Computed values

r2SCAN predicts that NaSrN in P4_2/mmc, tetragonal has a volume of 21.4 Å³ per atom. r2SCAN predicts that Ba2CuWO6 in C2/c, monoclinic has a volume of 13.4 Å³ per atom. Experimentally, Ba2CuWO6 (I4/m) has a volume of 13.37 Å³/atom (diffraction). r2SCAN predicts that LiRu2O4 in Fd-3m, cubic has a volume of 10.6 Å³ per atom. r²SCAN+rVV10 predicts that RbSrBi in P4/nmm has a volume of 46.9 Å³ per atom. r²SCAN+U+rVV10 predicts that CsTiCl4 in Cmcm, orthorhombic has a volume of 30.8 Å³ per atom. r2SCAN gives Ba3Bi2 in P-3m1, trigonal a volume of 47.0 Å³ per atom. r2SCAN predicts that VFe3 in Immm, orthorhombic has a volume of 12.0 Å³ per atom. r²SCAN+rVV10 predicts that Lu2Se3 in C2/m, monoclinic has a volume of 25.5 Å³ per atom. r²SCANh predicts that BaZnAs2 in Imm2 has a volume of 25.3 Å³ per atom. r2SCAN predicts that Zr4Ni3Be5 in Pm, monoclinic (no spin) has a volume of 13.5 Å³ per atom. r²SCAN+rVV10 gives TlBiPd2O6 in Cccm, orthorhombic a volume of 13.2 Å³ per atom. r²SCAN+rVV10 gives LaAuSe2 in Pa-3, cubic a volume of 26.1 Å³ per atom.